PET-OMAD-S (machine-learned potential) predicts that Na2LiInF6 [Fm-3m] has an average volume per atom of 13.1 Å³ per atom.

GGA-PBEsol predicts that Ga2InB2P5 [I-4m2] (+0.5% biaxial strain in the (001) plane) has an average volume per atom of 17.3 Å³ per atom.

GGA-PBE predicts that ZnSiN2 [R3m] (+1% biaxial strain in the (0001) plane) has an average volume per atom of 10.9 Å³ per atom.

Experiment gives GaInO3 (P63/mmc) a volume of 11.42 Å³/atom (diffraction). PBEsol+D3(BJ) gives GaInO3 [R-3] an average volume per atom of 11.1 Å³ per atom.

SevenNet-l3i5 (machine-learned potential) gives Ag2YInSe4 [I-4] an average volume per atom of 30.4 Å³ per atom.

PW91 gives CuAu-I ordered GaInAs2 [P-4m2] an average volume per atom of 26.5 Å³ per atom.

GGA-PBEsol predicts that Co6LiN4 [P-6m2] (remark: doubtful) has an average volume per atom of 8.2 Å³ per atom.

SevenNet-l3i5 (machine-learned potential) predicts that Zr2LaRbO6 [P4/mmm] has an average volume per atom of 14.7 Å³ per atom.